Calculated properties

Compound  Space group  System  measured  Functional  Remark  Result
B₂Co₂La  #139  at 6 gigapascals  B2Co2La (I4/mmm) at ambient pressure: a = 3.616 Å (298 K)  r²SCAN  -  lattice constant a 3.546 Å; lattice constant c 10.09 Å; density 7.293 g/cm³; mean distance to the nearest neighbour 2.173 Å; shortest distance from Co to its first shell of neighbours 1.961 Å; longest distance from Co to its first shell of neighbours 1.961 Å
HgLaMg₂Zn  #63  -  -  GGA-PBEsol  -  mean distance from Hg to its 5 nearest neighbours 2.794 Å
CsLiRbSb  #11  -  -  SevenNet-l3i5+D3(BJ) (machine-learned potential)  doubtful: it relaxed to a cell whose proportions differ from the given one's by over 8%  volume 39.5 Å³ per atom
InS₃Sb  #36  -  -  rVV10  -  hole mass (harmonic mean over directions) 0.620 m_e
N₄Nb₂RuTa  #25  -  -  r²SCAN  -  density 10.22 g/cm³; mean distance to the nearest neighbour 2.180 Å; lattice constant a 2.873 Å; lattice constant b 5.857 Å; lattice constant c 5.059 Å; mean distance from the Ru site to its 6 nearest neighbours 2.300 Å
K₂MgNa₂P₄Zn₃  #42  -  -  DD-RSH-CAM  -  calculated band gap 1.80 eV
AgAlZr  #187  -  -  SOGGA  -  elastic Debye temperature 383.9 K
Mg2CdZnTe4  P-4m2  -  -  WC  -  mean electron effective mass 0.12 electron masses
CuNiZr  #107  -  -  MACE-MPA-0 (machine-learned potential)  -  bulk modulus 130 GPa
CdHg₅S₄Se₂  #1  -  -  HSE06+D3(BJ)  -  volume 23.5 Å³ per atom
Ca₆HfS₈  #225  -  -  AM05  -  formation energy -1.99 eV per atom
Ga2PSb  P3m1  -0.5% uniaxial strain along [1-100]  -  PET-OMat-S (machine-learned potential)  -  energy relative to the unstrained cell 0.135 meV/atom; uniaxial stress, positive in tension -0.371 GPa
B19 IrMo  -  -  band gap 0 eV (a metal, no gap)  HSE  -  calculated band gap 0.00 eV
Hg₄S₂SeTe  #82  -  -  DFT-LDA  -  elastic constant C44 22.95 GPa; Poisson's ratio (Hill average) 0.381; longitudinal speed of sound in a polycrystal 3.113 km/s; transverse speed of sound in a polycrystal 1.367 km/s; elastic Debye temperature 151.9 K
GaRh₃  #221  -  -  MACE-MPA-0 (machine-learned potential)  -  volume 14.3 Å³ per atom
Au₄Nb  #87  -0.8% strain applied along the [001] axis  -  HSE  -  calculated band gap 0.00 eV
AsFeNb  #216  -  -  DD-RSH-CAM  -  calculated smallest direct gap 2.091 eV
Ca₂InLaO  #123  -  -  HSE  -  volume 24.4 Å³ per atom
Ag₂K₂S₄Th  #12  -  -  r²SCAN  -  static dielectric constant 11.7
CuNa₂PS₄  #82  at the lattice parameters of Ag₂CuPS₄  -  r²SCAN  without LO-TO splitting  highest zone-center phonon frequency 548 cm⁻¹
Al₃P₂Sb  #119  -1% equibiaxial strain in (001)  -  DFT-LDA  -  volume 22.4 Å³ per atom
As₄GeHg₂Sn  #82  -  -  GGA-PBEsol  -  volume 26.6 Å³ per atom
Hf3TiSe5Te3  P3m1  at 2 GPa  -  r2SCAN+rVV10  -  density of states within about 0.4 eV of the Fermi level 0.266 states/eV per atom
Cs₂HgI  #63  -  -  r²SCAN  without LO-TO splitting  highest zone-center phonon frequency 70 cm⁻¹
Nb3RuCN2  Imm2  -  -  r²SCAN  -  density of states within about 0.2 eV of the Fermi level 0.530 states/eV per atom
wurtzite indium phosphide  -  -  InP (F-43m): volume 25.41 Å³/atom (diffraction)  HSE  -  volume 25.6 Å³ per atom
Cd₄Mg₂S₃SeTe₂  #1  -  -  GGA-PBEsol  doubtful  mean electronic relative permittivity 6.411; long-wavelength refractive index (mean over directions) 2.532
LiPd₂Sn  #225  at the lattice parameters of ZrPd₂Sn  -  DFT-LDA  -  density of states within about 0.2 eV of the Fermi level 0.445 states/eV per atom; mean Fermi velocity 7.988 10⁵ m/s
IrTi₄Zn  #123  -  -  GGA-PBEsol  -  elastic constant C33 172.7 GPa; elastic constant C44 117.2 GPa; Poisson's ratio (Hill average) 0.287; longitudinal speed of sound in a polycrystal 5.589 km/s; transverse speed of sound in a polycrystal 3.055 km/s; elastic Debye temperature 408.3 K
TiPtNi2  Cmcm  -  -  r²SCAN  -  formation energy -0.67 eV per atom
AlPtSr₂  #160  -  -  HISS  -  lowest optical phonon at the zone centre (negative if imaginary) 69.01 cm⁻¹
CdHgSe₂  #8  -  -  SevenNet-0+D3(BJ) (machine-learned potential)  -  highest zone-centre vibration of the computed cell 177.7 cm⁻¹; energy of mixing from CdSe and HgSe in the P63mc structure 6.650 meV/atom